First-principles data

We ran DFT-PBE on AsBiCa$_{2}$K$_{2}$ (space group P4mm) (using the K$_{2}$Ca$_{2}$AsSb cell parameters) and found that its G$_{VRH}$ is 10.06 GPa, its modulus of elasticity (Hill average) is 26.01 GPa, its elastic modulus C$_{11}$ is 41.26 GPa, its elastic modulus C$_{12}$ is 5.00 GPa and its elastic modulus C$_{13}$ is 15.34 GPa.
We ran DFT-PBEsol on hexagonal ordered InGa0.5Al0.5Se3 (space group P-6m2) and found that its G$_{VRH}$ is 19.19 GPa, its modulus of elasticity (Hill average) is 52.32 GPa, its elastic modulus C$_{11}$ is 85.72 GPa, its elastic modulus C$_{12}$ is 68.83 GPa, its elastic modulus C$_{13}$ is 36.37 GPa and its elastic modulus C$_{33}$ is 119.5 GPa.
In the lab, AsIn (F-43m) shows a Young's modulus of 74 GPa. In the lab, AsIn (zincblende, F-43m) shows a shear modulus of 31.4 GPa (isotropic polycrystal average). When wurtzite AsIn is calculated with GFN1-xTB (tight binding), the G$_{VRH}$ is 14.79 GPa, the modulus of elasticity (Hill average) is 40.59 GPa, the elastic modulus C$_{11}$ is 73.54 GPa, the elastic modulus C$_{12}$ is 44.27 GPa, the elastic modulus C$_{13}$ is 37.72 GPa and the elastic modulus C$_{33}$ is 90.87 GPa.
When CuCo3 (space group P4/mmm) is calculated with MACE-MPA-0 (machine-learned potential), the G$_{VRH}$ is 85.93 GPa, the modulus of elasticity (Hill average) is 222.0 GPa, the elastic modulus C$_{11}$ is 308.9 GPa, the elastic modulus C$_{12}$ is 77.32 GPa, the elastic modulus C$_{13}$ is 143.1 GPa and the elastic modulus C$_{33}$ is 257.3 GPa.
When LiO$_{6}$PTe (space group Imma) is calculated with DFT-PBEsol, the G$_{VRH}$ is 110.4 GPa, the modulus of elasticity (Hill average) is 265.3 GPa, the ν (Hill average) is 0.202, the longitudinal wave speed c$_{L}$ in a polycrystal is 8.426 km/s and the polycrystalline transverse sound velocity is 5.149 km/s.
We ran SevenNet-l3i5 (machine-learned potential) on NbBiO5 (space group Cc) and found that its G$_{VRH}$ is 46.93 GPa, its modulus of elasticity (Hill average) is 119.0 GPa, its ν (Hill average) is 0.268, its longitudinal wave speed c$_{L}$ in a polycrystal is 4.707 km/s, its polycrystalline transverse sound velocity is 2.649 km/s and its Debye temperature Θ$_{D}$ from the average sound velocity is 368.1 K.
When Au$_{4}$CsLaO$_{8}$ (space group I$\bar{4}$) is calculated with MACE-MPA-0+D3(BJ) (machine-learned potential), the G$_{VRH}$ is 33.27 GPa, the modulus of elasticity (Hill average) is 89.80 GPa, the elastic modulus C$_{11}$ is 125.3 GPa, the elastic modulus C$_{12}$ is 68.25 GPa, the elastic modulus C$_{13}$ is 80.45 GPa and the elastic modulus C$_{33}$ is 228.0 GPa.
We ran SevenNet-0 (machine-learned potential) on Ga2ScAlO6 (space group R3) and found that its G$_{VRH}$ is 81.87 GPa, its modulus of elasticity (Hill average) is 215.4 GPa, its elastic modulus C$_{11}$ is 337.6 GPa, its elastic modulus C$_{12}$ is 161.4 GPa, its elastic modulus C$_{13}$ is 117.0 GPa and its elastic modulus C$_{33}$ is 297.0 GPa.
When NiO$_{3}$Sb (space group R3) is calculated with MACE-MPA-0 (machine-learned potential), the G$_{VRH}$ is 57.49 GPa, the modulus of elasticity (Hill average) is 152.9 GPa, the ν (Hill average) is 0.330, the longitudinal wave speed c$_{L}$ in a polycrystal is 6.027 km/s, the polycrystalline transverse sound velocity is 3.037 km/s and the Debye temperature Θ$_{D}$ from the average sound velocity is 440.8 K.
We ran SevenNet-0 (machine-learned potential) on Co$_{3}$GePtSi (space group Pm) and found that its G$_{VRH}$ is 34.23 GPa and its modulus of elasticity (Hill average) is 96.71 GPa.
We ran MACE-MPA-0 (machine-learned potential) on N$_{2}$NbTi (space group Fd$\bar{3}$m) and found that its G$_{VRH}$ is 128.3 GPa, its modulus of elasticity (Hill average) is 335.1 GPa, its frequency of the highest optical mode at Γ in the computed cell is 550.0 cm-1, its energy relative to the P4/mmm ordering is -32.18 meV/atom, its ν (Hill average) is 0.306 and its longitudinal wave speed c$_{L}$ in a polycrystal is 8.174 km/s.
When BaCdPt (space group P$\bar{6}$m2) is calculated with MACE-MPA-0 (machine-learned potential), the G$_{VRH}$ is 12.50 GPa, the modulus of elasticity (Hill average) is 34.37 GPa, the elastic modulus C$_{11}$ is 73.21 GPa, the elastic modulus C$_{12}$ is 62.84 GPa, the elastic modulus C$_{13}$ is 25.59 GPa and the elastic modulus C$_{33}$ is 57.05 GPa.
When zinc blende CSn is calculated with PET-OMAD-S (machine-learned potential), the G$_{VRH}$ is 80.37 GPa, the modulus of elasticity (Hill average) is 199.4 GPa, the elastic modulus C$_{11}$ is 198.8 GPa, the elastic modulus C$_{12}$ is 92.60 GPa and the elastic modulus C$_{44}$ is 106.1 GPa.
We ran PET-OMAD-S (machine-learned potential) on AsGaIn$_{3}$N$_{3}$ (space group Amm2) and found that its G$_{VRH}$ is 40.39 GPa, its modulus of elasticity (Hill average) is 107.6 GPa, its ν (Hill average) is 0.332, its estimated Vickers hardness (empirical correlation) is 6.099 GPa, its longitudinal wave speed c$_{L}$ in a polycrystal is 4.992 km/s and its polycrystalline transverse sound velocity is 2.506 km/s.
We ran MACE-MPA-0+D3(BJ) (machine-learned potential) on GeO$_{8}$Si$_{2}$Sn (space group Pmmm) and found that its G$_{VRH}$ is 137.1 GPa, its modulus of elasticity (Hill average) is 344.4 GPa, its ν (Hill average) is 0.256, its longitudinal wave speed c$_{L}$ in a polycrystal is 8.732 km/s, its polycrystalline transverse sound velocity is 5.000 km/s and its Debye temperature Θ$_{D}$ from the average sound velocity is 781.5 K.
We ran SevenNet-0+D3(BJ) (machine-learned potential) on Al$_{6}$InN$_{8}$Sc (space group R$\bar{3}$m) and found that its G$_{VRH}$ is 137.3 GPa, its modulus of elasticity (Hill average) is 341.4 GPa, its elastic modulus C$_{11}$ is 427.8 GPa, its elastic modulus C$_{12}$ is 142.6 GPa, its elastic modulus C$_{13}$ is 82.29 GPa and its elastic modulus C$_{33}$ is 527.3 GPa.
When AlAs$_{3}$GaIn (space group P3m1) is calculated with GFN1-xTB (tight binding), the G$_{VRH}$ is 17.64 GPa, the modulus of elasticity (Hill average) is 48.24 GPa, the elastic modulus C$_{11}$ is 92.27 GPa, the elastic modulus C$_{12}$ is 45.80 GPa, the elastic modulus C$_{13}$ is 42.62 GPa and the elastic modulus C$_{33}$ is 96.85 GPa.
When AlIn$_{2}$N$_{4}$Y (space group I4/mmm) is calculated with DFT-PBE, the G$_{VRH}$ is 105.9 GPa, the modulus of elasticity (Hill average) is 262.1 GPa, the elastic modulus C$_{11}$ is 249.7 GPa, the elastic modulus C$_{12}$ is 95.84 GPa, the elastic modulus C$_{13}$ is 122.6 GPa and the elastic modulus C$_{33}$ is 339.7 GPa.
We ran PET-OMAD-S+D3(BJ) (machine-learned potential) on Al$_{6}$As$_{6}$GaP (space group Imm2) and found that its G$_{VRH}$ is 36.97 GPa, its modulus of elasticity (Hill average) is 95.08 GPa, its ν (Hill average) is 0.286, its estimated Vickers hardness (empirical correlation) is 5.583 GPa, its longitudinal wave speed c$_{L}$ in a polycrystal is 5.649 km/s and its polycrystalline transverse sound velocity is 3.094 km/s.
When Hf2Ta5C7 (space group I4/mmm) is calculated with SevenNet-0 (machine-learned potential), the G$_{VRH}$ is 136.3 GPa, the modulus of elasticity (Hill average) is 356.5 GPa, the elastic modulus C$_{11}$ is 478.6 GPa, the elastic modulus C$_{12}$ is 287.8 GPa, the elastic modulus C$_{13}$ is 157.1 GPa and the elastic modulus C$_{33}$ is 613.9 GPa.
In experiments on CdSe (P63mc), the shear modulus is 15.3 GPa, the Young's modulus is 42 GPa, the C11 is 74.1 GPa (hexagonal, single crystal, constant electric field), the C12 is 46.09 GPa (single crystal, 300 K) and the C13 is 38.9 GPa (hexagonal, single crystal, 298 K). We ran DFT-PBEsol on wurtzite CdSe and found that its G$_{VRH}$ is 14.95 GPa, its modulus of elasticity (Hill average) is 40.91 GPa, its elastic modulus C$_{11}$ is 72.70 GPa, its elastic modulus C$_{12}$ is 44.10 GPa and its elastic modulus C$_{13}$ is 37.49 GPa.
In experiments on Rh (Fm-3m), the shear modulus is 153 GPa, the Young's modulus is 378 GPa, the C11 is 413 GPa (single crystal), the C12 is 194 GPa (single crystal), the C44 is 184 GPa (single crystal) and the Poisson's ratio is 0.27. When Rh is calculated with CHGNet 0.3.0 (machine-learned potential), the G$_{VRH}$ is 55.71 GPa, the modulus of elasticity (Hill average) is 154.4 GPa, the elastic modulus C$_{11}$ is 271.8 GPa, the elastic modulus C$_{12}$ is 202.9 GPa, the elastic modulus C$_{44}$ is 76.85 GPa and the ν (Hill average) is 0.386.
We ran MACE-MPA-0 (machine-learned potential) on Li$_{2}$MgPb (space group Fm$\bar{3}$m) and found that its G$_{VRH}$ is 12.51 GPa, its modulus of elasticity (Hill average) is 31.65 GPa, its elastic modulus C$_{11}$ is 25.43 GPa, its elastic modulus C$_{12}$ is 21.01 GPa, its elastic modulus C$_{44}$ is 31.88 GPa and its ν (Hill average) is 0.265.
When Ba$_{2}$O$_{6}$PbTi (space group Fm$\bar{3}$m) is calculated with r2SCAN+rVV10, the G$_{VRH}$ is 92.61 GPa, the modulus of elasticity (Hill average) is 231.9 GPa, the elastic modulus C$_{11}$ is 280.3 GPa, the elastic modulus C$_{12}$ is 93.57 GPa and the elastic modulus C$_{44}$ is 92.11 GPa.